Calculated properties

1. CaCu2P2 in I4/mmm, on the lattice of CaPd2P2: PBEsol DOS near E<sub>F</sub> (about ±0.2 eV) 0.271 states/eV per atom
2. potassium mercury titanium telluride (K<sub>2</sub>HgTiTe<sub>4</sub>) in No. 121, -1.5% isotropic strain within the (001) plane: PBE average volume per atom 33.9 A^3/atom
3. potassium manganese oxide (K<sub>3</sub>Mn<sub>2</sub>O<sub>4</sub>) in No. 70: PBE+U magnetization M 1.00 μ_B/atom
4. CrAs in Pnma, -2.4% biaxial strain in the (100) plane: PBE cell length a 5.757 Å, cell length b 3.491 Å, cell parameter along the c axis 6.123 Å, D<sub>calc</sub> 6.851 g/cm3, nearest-neighbor distance averaged over all atoms 2.451 Å, minimum first-shell distance around As 2.451 Å; vs expt.: CrAs (Pnma): a = 5.652, b = 3.465, c = 6.209 Å (powder X-ray diffraction, on the paper's own axes); unstrained CrAs (B31 (MnP type), Pnma): density = 6.81 g/cm³
5. ordered In<sub>0.75</sub>Ga<sub>0.25</sub>Se<sub>0.75</sub>S<sub>0.25</sub> in No. 156, +3% isotropic strain within the (0001) plane: PBE+D3(BJ) strain energy per atom 11.66 meV per atom, average of the two in-plane principal stresses (tension taken as positive) 2.228 GPa
6. thallium iodide (TlI), sheet, isotropic in-plane strain of +0.5%: PBE lowest optical phonon frequency at Γ (imaginary shown as negative) 19.74 1/cm
7. barium lead hafnium oxide (BaPbHf<sub>2</sub>O<sub>6</sub>) in No. 123, +1.6% isotropic strain within the (001) plane: PBEsol computed E<sub>gap</sub> 3.24 eV
8. yttrium scandium aluminum oxide (Y<sub>2</sub>ScAlO<sub>6</sub>) in No. 123, keeping the La<sub>2</sub>ScAlO<sub>6</sub> lattice: r2SCAN nearest-neighbor distance averaged over all atoms 2.070 Å, average of the 12 shortest interatomic distances from the Y site 2.775 Å
9. niobium boride (Nb<sub>3</sub>B<sub>4</sub>) in No. 71, -3% isotropic strain within the (001) plane: r2SCAN computed E<sub>gap</sub> 0.00 eV; vs expt.: unstrained Nb3B4 (Immm): band gap = 0 eV (metallic, no gap)
10. rock-salt RbBr in Fm-3m, at 4 GPa: PBE+SOC harmonic average of the effective mass of holes over crystal directions 1.085 m_e
11. AsCa<sub>2</sub>CuO<sub>4</sub> in No. 123: PBE enthalpy of formation -1.70 eV per atom
12. TaAl in P4/mmm, -1% uniaxial strain along [001]: PBEsol lowest optical phonon frequency at Γ (imaginary shown as negative) 223.2 1/cm